Simulation summary

HSE06 predicts that AgCu3Ru2 [Amm2] (at 1.5 GPa) has a V/N of 13.4 Å³/atom.
r²SCAN+D3(BJ)-ATM predicts that In3GaSe4 [R3m] has a V/N of 28.5 Å³/atom.
PET-OMat-S (machine-learned potential) predicts that AgAlLa4 [P4/mmm] has a V/N of 30.8 Å³/atom.
PET-OMat-S (machine-learned potential) predicts that AuTa5 [C2/m] has a V/N of 18.1 Å³/atom.
r2SCAN gives shandite-type In2Ni3Se2 (at 4 GPa) a V/N of 16.4 Å³/atom.
PET-OMAD-S (machine-learned potential) gives AlGaSb2 [R3m] (at 4 GPa) a V/N of 26.9 Å³/atom.
PBEsol predicts that Co4MoTi5 [P4/mmm] has a V/N of 13.2 Å³/atom.
PET-OMAD-S+D3(BJ) (machine-learned potential) predicts that Al2As5Ga2In [Cm] has a V/N of 23.1 Å³/atom.
optPBE-vdW gives AuInPd2 [P4/mmm] a V/N of 17.3 Å³/atom.
HSE06 gives As4Ga4InP [R3m] (at 3 GPa) a V/N of 22.6 Å³/atom.
TPSS gives Li2MgPbSSe3 [P1] a V/N of 26.0 Å³/atom.
PBEsol predicts that Be2Li3NaS4 [Cm] has a V/N of 15.4 Å³/atom.
PET-OMAD-S (machine-learned potential) predicts that VW4Zr [F-43m] has a V/N of 17.2 Å³/atom.
LDA predicts that Ruddlesden–Popper cesium tetrachlorocadmate [I4/mmm] has a V/N of 30.6 Å³/atom. When it is measured, the volume is 33.36 Å³/atom (diffraction).
LDA gives CuPt3 [P4/mmm] a V/N of 13.8 Å³/atom.
HSE06 gives BaPdSb [P-6m2] a V/N of 30.2 Å³/atom.